We ran BEEF-vdW on NaAgTe [P4/nmm, no. 129] and found that its effective mass of electrons is 0.09 m_0. When NbAlN2 [P3m1, no. 156] is calculated with rVV10, the DOS within ~0.2 eV of EF is 0.492 states/eV per atom and the average electron speed at the Fermi level is 2.871 10⁵ m/s. When Ba3Ca3Bi2SbH3 [R32, no. 155] is calculated with r²SCAN, the volume per atom is 29 Å³/atom. We ran RS-DDH+SOC on AgTaCl6 [R-3, no. 148] (+1.5% biaxial strain in the (0001) plane, other dimensions held) and found that its theoretical minimum direct band gap is 4.195 eV. When Co5Ni [P4/mmm, no. 123] is calculated with r²SCAN+SOC, the magnetic moment per atom is 1.7 Bohr magnetons per atom. When KSbSe2 [C2/c, no. 15] (on the lattice of KSbS2) is calculated with HSE, the theoretical bandgap energy is 1.6 eV. When Ru2Ni [C2/c, no. 15] is calculated with r²SCAN, the a is 7.850 Å, the cell length b is 4.537 Å, the lattice constant c is 5.034 Å, the ρ_calc is 11.52 g/cm3, the nearest-neighbor distance averaged over all atoms is 2.558 Å and the angle β between the conventional lattice vectors a and c is 123.0 °. We ran r²SCAN on AgCu2SbTe4 [I-42m] and found that its volume per atom is 30 Å³/atom. We ran PBEsol+D3(BJ) on Cs2MgCl4 [I4/mmm, no. 139] and found that its formation energy is -2.3 eV atom⁻¹. Measurements on BaSi2 (Pnma) find a formation enthalpy of -140 kJ/mol (powder, Knudsen effusion vapour pressures). We ran LDA on SrSi2-type BaSi2 (remark: doubtful: it includes the strain energy of another functional's geometry) and found that its formation energy is -0.4 eV atom⁻¹. When Ti3NiN [Cmcm, no. 63] is calculated with HSE, the formation energy is -1.0 eV atom⁻¹. We ran GGA-PBEsol on AgAuIn2Te4 [Fmm2] (remark: doubtful) and found that its mean electronic dielectric constant ε∞ is 9.661 and its direction-averaged n(0) is 3.108.